Ge3Lu5 (space group No. 193) was studied in OFR2, where its heat of formation equals -0.84 eV atom⁻¹. When it is measured, the formation enthalpy is -745 kJ/mol, or -0.965 eV per atom (give or take 0.023, at 298 K).

CsCl-type HoRh was studied in HSE06, where its heat of formation equals -1.08 eV atom⁻¹. As measured, HoRh (Pm-3m) has a formation enthalpy of -0.904 eV/atom (298 K, high temperature calorimetry).

Within LDA, CeSi (space group No. 62) is found to have a heat of formation of -0.58 eV atom⁻¹.

As2Br3Cd4 (space group No. 205) was studied in r2SCAN0, where its heat of formation equals -0.71 eV atom⁻¹.